{"formula": "ZrAu2", "sg": "I4/mmm", "xc": "revPBE+D3", "Zr spin magnetic moment ms [μ_B]": 0.00}
{"formula": "cubic Laves phase Fe2Zr", "xc": "revPBE", "Zr spin magnetic moment ms [μ_B]": 0.47, "Fe spin magnetic moment ms [μ_B]": 2.00, "measured": "ordered moment 0.32 μB (for Zr, opposite to the moments of iron, at 4.2 K, by polarised neutron diffraction, on a single crystal), ordered moment 2.11 μB (for Fe, leaving out a diffuse negative magnetisation, at 4.2 K, by polarised neutron diffraction, on a single crystal)"}
{"formula": "Zr2Co", "sg": "I4/mcm", "xc": "HSEsol", "Zr spin magnetic moment ms [μ_B]": 0.00, "Co spin magnetic moment ms [μ_B]": 1.54}
{"formula": "Zr3Al", "sg": "Pm-3m", "xc": "HSEsol", "Zr spin magnetic moment ms [μ_B]": 0.00}
{"formula": "CsCl-type CoZr", "xc": "r²SCAN+D4", "Zr spin magnetic moment ms [μ_B]": 0.21, "Co spin magnetic moment ms [μ_B]": 1.49}